DFT results

According to PW91, hexagonal Lu$_{2}$O$_{3}$ has an atomic volume of 13.0 A^3/atom. When Lu2O3 (I213) is measured, the volume is 14.02 Å³/atom (diffraction).